Calculated properties

Calculations on ZrIr2SSe5 (space group Cm) (at 3 GPa) with r2SCAN+rVV10 yield a near-Fermi-level density of states (DOS, window half-width ≈ 0.2 eV) of 0.463 states/eV per atom.
Calculations on 1T-titanium diselenide (+1.2% uniaxial strain along [11-20]) with r2SCAN+D3(BJ) yield a near-Fermi-level density of states (DOS, window half-width ≈ 0.2 eV) of 0.225 states/eV per atom, an average vF of 3.135 10⁵ m/s, a strain energy Es of 1.124 meV/atom and a uniaxial stress (tension positive) of 1.317 GPa.
Calculations on K₃ZnF₆ (space group P-1) (+3% biaxial strain in the (001) plane) with r2SCAN+D3(BJ) (remark: doubtful: a missing or small moment may come from starting with too little spin, or none) yield a near-Fermi-level density of states (DOS, window half-width ≈ 0.2 eV) of 0.984 states/eV per atom.
With GGA-PBEsol, we obtain for HfCuNiAl (space group P6₃mc) an E_f of -0.51 eV per atom.
With r²SCAN, we obtain for Sr4TeSe3 (space group Pmmm) a lowest optical-branch frequency at the BZ center (negative for an imaginary mode) of 60.19 cm-1, a mean clamped-ion dielectric constant of 4.869 and a static refractive index n(0) averaged over directions of 2.207.
With LC-ωPBE, we obtain for ordered Ge₀.₄Sn₀.₆ (space group R3m) (+4.5% biaxial strain in the (0001) plane) an atomic volume of 30.0 Å3/atom.
Calculations on Al₂Se₅ (space group I4/m) with r²SCAN (remark: without LO-TO splitting) yield a highest-frequency Γ mode without LO–TO splitting of 417 cm-1.
With r²SCAN, we obtain for NbNiPt (space group C2/c) (+3% biaxial strain in the (001) plane) a lowest optical-branch frequency at the BZ center (negative for an imaginary mode) of 82.79 cm-1.
With GGA-PBEsol, we obtain for Ni₂AuGa (space group P4/mmm) a Debye temperature from elastic constants of 352.5 K.
With GGA-PBEsol, we obtain for Sc2PBi (space group P63/mmc) (+0.5% biaxial strain in the (11-20) plane) an atomic volume of 21.7 Å3/atom.
Calculations on Ti₂Bi (space group I4/mmm) with GGA-PBEsol (remark: without LO-TO splitting) yield a highest-frequency Γ mode without LO–TO splitting of 272 cm-1.
Calculations on ZrAl₂Ga (space group I4/mmm) with LDA yield an atomic volume of 16.8 Å3/atom.
Calculations on tetragonal SrC2 (space group I4/mmm) with HSE yield an atomic volume of 19.1 Å3/atom. When SrC2 (I4/mmm) is measured, the volume is 19.09 Å³/atom (diffraction).
Calculations on Ga₃Al₂P₃N₂ (space group R3m) with PET-OMAD-S (machine-learned potential) yield an E_f of -0.38 eV per atom.
Calculations on HfZrO4 (space group Pmn21) with r²SCAN yield a total (electronic + ionic) dielectric constant of 27.1. As measured, Hf0.5Zr0.5O2 (alloy, Pca21) has a static permittivity of 36 (10 nm film, 1 kHz, zero bias, oxygen-rich (10 s ozone dose), ferroelectric, small-signal capacitance).
Calculations on LaAgAu₂ (space group I4/mmm) with PET-OMat-S (machine-learned potential) yield an atomic volume of 23.0 Å3/atom.
Calculations on CuCdAlS₃ (space group Cm) with SOGGA yield an average electron effective mass of 0.16 m₀.
With PET-OMat-S (machine-learned potential), we obtain for BaCuGe₂ (space group R-3m) an atomic volume of 23.6 Å3/atom.
With PET-OMat-S (machine-learned potential), we obtain for Ba2HgP2 (space group I4/mmm) a B0 of 28 GPa.
Calculations on ReIn (space group P6/mmm) with HSE yield a calculated band gap of 0.00 eV.
With r²SCAN, we obtain for cuprite (copper(I) oxide) (+3% uniaxial strain along [110]) (remark: without LO-TO splitting) a highest-frequency Γ mode without LO–TO splitting of 651 cm-1. Experimentally, unstrained Cu2O (cuprite, Pn-3m) has a highest zone-centre phonon of 605 cm⁻¹ (single crystal, infrared reflectance with Kramers-Kronig transformation).
With OFR2, we obtain for L12 FePd₃ (+3% biaxial strain in the (110) plane) a near-Fermi-level density of states (DOS, window half-width ≈ 0.2 eV) of 0.827 states/eV per atom, an average vF of 3.200 10⁵ m/s, a spin polarisation near the Fermi level of -46.17 %, a highest spin magnetic moment among all atomic sites of 3.340 μB, a strain energy Es of 24.71 meV/atom and an average in-plane stress (σxx + σyy)/2 (tensile > 0) of 9.181 GPa. When unstrained FePd3 (AuCu3 type, Pm-3m) is measured, the ordered moment is 2.73 μB (for Fe, literature value, atomic order possibly incomplete).
With r2SCAN+D4, we obtain for Ba₂LiO₂Br (space group R-3m) an average electron effective mass of 0.51 m₀.
With HSE, we obtain for Ti₃Al₅ (space group Pmmm) (remark: without LO-TO splitting) a highest-frequency Γ mode without LO–TO splitting of 356 cm-1.
With r²SCAN, we obtain for ordered Si₀.₅Ge₀.₅ (space group P3m1) (+4.5% biaxial strain in the (0001) plane, other dimensions held) an avg. NN distance rNN of 2.435 angstrom, a shortest Si nearest-neighbour distance of 2.425 angstrom and a first-shell Si bond distance (max.) of 2.488 angstrom.
With HSE, we obtain for YCuS2 (space group P3m1) a unit-cell parameter a of 3.928 angstrom, a unit cell dimension c of 6.159 angstrom, a mass per unit volume of 4.369 g/cm3 and an avg. NN distance rNN of 2.421 angstrom.
With HSE06+D3, we obtain for H₆O₂ICl (space group R3m) (-1% biaxial strain in the (0001) plane) a calculated smallest direct gap of 5.629 eV, a strain energy Es of 0.277 meV/atom and an average in-plane stress (σxx + σyy)/2 (tensile > 0) of -0.290 GPa.
With HSE, we obtain for Y₂PS (space group C2/m) an atomic volume of 21.8 Å3/atom.
Calculations on Cr₂AlB (space group P6₃/mmc) (+0.8% uniaxial strain along [11-20]) with r²SCAN yield a unit cell dimension c of 12.57 angstrom, a mass per unit volume of 5.217 g/cm3, an avg. NN distance rNN of 2.155 angstrom, a shortest Cr nearest-neighbour distance of 2.001 angstrom, a first-shell Cr bond distance (max.) of 2.007 angstrom and a mean lateral strain ε_lat of -0.206 %.
Calculations on B₃N₂P (space group I-4m2) (at 10 GPa) with r²SCAN yield a unit-cell parameter a of 2.752 angstrom, a unit cell dimension c of 11.74 angstrom, a mass per unit volume of 3.414 g/cm3, an avg. NN distance rNN of 1.656 angstrom, a shortest N nearest-neighbour distance of 1.617 angstrom and a first-shell N bond distance (max.) of 1.621 angstrom.
With OFR2, we obtain for Pt₂B (space group P6₃/mmc) a calculated band gap of 0.00 eV.
Calculations on Sc6YGaO12 (space group R-3) with r2SCAN+D3(BJ) yield a mh* (harmonic average over directions) of 3.036 m₀, a largest normal-mode wavenumber at the simulation cell's Brillouin-zone center of 659.5 cm-1 and an energy of mixing ΔE_mix (reference states: Sc₃YO₆ and Sc₃GaO₆, both in space group R-3) of -20.12 meV/atom.